Crystal & Symmetry & System & Method & Remark & Result & experimental value \\
\hline
Pd & Fm$\bar{3}$m, #225 & - & DFT (LDA) & - & N(E) within ~0.2 eV of E$_{F}$ 2.072 states/eV per atom; mean carrier speed at the Fermi energy 3.008 10⁵ m/s; polycrystalline shear modulus in the Voigt-Reuss-Hill approximation 57.90 GPa; Young's modulus E in the Hill approximation 160.5 GPa; elastic stiffness constant C$_{11}$ 276.6 GPa; elastic stiffness constant C$_{12}$ 214.2 GPa & shear modulus 44.1 GPa (polycrystal, 293 K), Young's modulus 117 GPa (cold worked), C11 227.1 GPa (cubic, single crystal), C12 175.2 GPa (280 K) \\
3C-SiC & - & at 2 GPa & PBEsol+D3(BJ) & without LO-TO splitting & top zone-centre optical mode 812 cm^-1 & SiC (3C (zinc blende), F-43m) at ambient pressure: highest zone-centre phonon 797.5 cm⁻¹ (292 K, FTIR reflectance) \\
Ta$_{3}$WSe$_{4}$Te$_{4}$ & P3m1, #156 & +1.5% uniaxial strain along [0001], other dimensions held & rVV10 & - & mean nearest-neighbour (NN) spacing 2.708 Å; minimum first-shell distance around Ta 2.628 Å; longest Ta bond length in the first coordination shell 2.831 Å & - \\
cubic SrSi$_{2}$ & - & - & optB88-vdW & - & calculated energy band gap 0.00 eV & band gap 0.04 eV (SrSi2 type, thermal gap from carrier density at 180-300 K, Hall carrier density) \\
VNbTaN$_{3}$ & P3m1, #156 & +3% uniaxial strain along [0001], other dimensions held & DFT-PBEsol & - & calculated energy band gap 0.00 eV & - \\
NbHfC$_{2}$ & R$\bar{3}$m, #166 & - & LAK & - & N(E) within ~0.2 eV of E$_{F}$ 0.301 states/eV per atom; mean carrier speed at the Fermi energy 6.819 10⁵ m/s & - \\
TiPSe3 & R-3 & - & DFT (LDA) & - & total magnetic moment per atom 0.00 μB per atom & - \\
Sn4C3Ge & P3m1 & at 8 GPa & DFT (LDA) & - & N(E) within ~0.2 eV of E$_{F}$ 0.229 states/eV per atom & - \\
PtCo & Pm$\bar{3}$m, #221 & - & r2SCAN+rVV10 & - & mean atomic volume 13.7 Å³/atom & PtCo (P4/mmm): volume 13.34 Å³/atom (diffraction) \\
In$_{2}$Sb$_{2}$STe$_{5}$ & - & freestanding sheet & HSE06@PBE & doubtful & E$_{vac}$ − E$_{CBM}$ 4.68 eV & - \\
Sc2Ge2Se5 & P-3m1 & - & DFT-PBEsol & - & calculated energy band gap 0.71 eV & - \\
8H-ZnS & P63mc & -1.2% biaxial strain in the (0001) plane & PET-OMat-S (machine-learned potential) & - & strain energy E$_{s}$ 2.759 meV atom⁻¹; average in-plane normal stress (+ tensile, − compressive) -1.834 GPa & - \\
Ga$_{3}$OsGd & Pm$\bar{3}$m, #221 & - & PBE+U & - & E$_{form}$ -0.45 eV atom⁻¹ & - \\
In4Ga3As7 & R3m & R3m order with 14% unlike pairs & PET-OMAD-S+D3(BJ) (machine-learned potential) & - & mean atomic volume 25.1 Å³/atom & - \\
NiAgCo2 & P4mm & - & SevenNet-0 (machine-learned potential) & - & lowest zone-center optical phonon frequency (negative if imaginary) 94.77 cm^-1 & - \\
NbW$_{3}$S$_{4}$Te$_{4}$ & P3m1, #156 & +2.4% biaxial strain in the (0001) plane & PBE+D3(BJ) & - & strain energy E$_{s}$ 14.14 meV atom⁻¹; average in-plane normal stress (+ tensile, − compressive) 4.576 GPa & - \\